Calculated properties

| formula | space group | case | method | calculated smallest direct gap [eV] | experiment |
|---|---|---|---|---|---|
| thortveitite-type Mg2As2O7 | C2/m | - | HSE06@PBE | 5.409 | - |
| magnesium cadmium telluride (MgCdTe2) | P3m1 | (11-20) surface plane, thickness t = 9.2 Å | WC | 2.265 | - |
| LaCuOS (lanthanum copper oxysulfide) | P4/nmm | (100) surface plane, thickness t = 8.0 Å | r2SCAN+D4 | 2.087 | bulk LaCuOS (ZrCuSiAs type, P4/nmm): band gap = 3.1 eV (direct) |
| BN (boron nitride) | P-6m2 | two-dimensional crystal, 2L | MS2 | 5.017 | BN (hexagonal (layered), P63/mmc): smallest direct gap = 6.42 eV (film, 300 K, photocurrent excitation spectroscopy) |
| Pb2SSe | P3m1 | (11-20) surface, 7.6 Å film | SCAN | 1.914 | bulk PbS0.5Se0.5 (alloy, Fm-3m): band gap = 0.33 eV (300 K) |
| wurtzite ZnSe | P63mc | (10-10) surface, 10.3 Å film | HSE06@PBE | 2.725 | bulk ZnSe (wurtzite, P63mc): band gap = 2.8 eV |
| Al2PAs | R3m | (11-20) surface plane, thickness t = 9.9 Å | HSEsol | 1.815 | - |
| tungsten molybdenum oxide (WMoO6) | Pmn21 | two-dimensional crystal, 1-layer | DFT-LDA | 2.083 | - |
| rock salt barium selenide | Fm-3m | - | DFT (PBEsol) | 2.029 | smallest direct gap = 3.66 eV (NaCl structure, 2 K, at X) |
| gallium scandium nitride (GaScN2) | R3m | (11-20) surface plane, thickness t = 9.9 Å | DFT (PBEsol) | 1.788 | - |
| α-beryllium oxide | - | (10-10) surface plane, thickness t = 7.0 Å | PBE0@PBE | 7.986 | bulk BeO (P63mc): band gap = 10.4 eV |
| rock salt sodium fluoride | - | (001) surface plane, thickness t = 9.3 Å | HSE06@PBE | 7.727 | bulk NaF (Fm-3m): band gap = 11.5 eV |